Calculated properties

Compound, Space group, Case, Theory, Calculated bandgap [eV], lab value
CdMg7S6Se2, P3m1, -, DFT-LDA, 2.1, -
YAlO3, Pnma, -, DFT (PBEsol), 5.6, -
Ni5Sn, R32, no spin, DFT (r2SCAN), 0.0, -
Mo4GaGeC2, P-6m2, -3% uniaxial strain along [0001], DFT (PBEsol), 0.0, -
YTiNbIr2, I-4m2, -, HSE03, 0.0, -
C22H2F10O2S3, P-1, -, HISS, 2.7, -
Ag2ZnSiSe2Te2, C2, -, HSE12, 1.5, -
K2MgCl2I2, I4/mmm, at 1.5 GPa, hybrid DFT (HSE06), 4.9, -
ZrTeSe4, C2/m, -3% biaxial strain in the (100) plane, evGW0@r2SCAN, 0.9, -
CoC4N2H4Br2, Cmmm, -, r2SCAN+rVV10, 0.6, -
CdAl2HfO6, P-6m2, -, DFT-LDA, 0.0, -
HfTiPtS6, P3m1, -, r2SCAN+D3(BJ), 0.4, -
C6H8N2O2, P21/c, +2% biaxial strain in the (010) plane, DFT-LDA, 2.3, -
CaSnCl6, R-3, -, hybrid DFT (HSE06), 4.3, -
CdSiO3, Pnma, -, hybrid DFT (HSE06), 4.4, "CdSiO3 (P21/c): band gap = 5.1 eV (powder, 10 K, synchrotron UV-VUV luminescence excitation edge)"
In6GaAs6Sb, R3m, on the lattice of In6GaP6Sb, DFT (r2SCAN), 0.0, -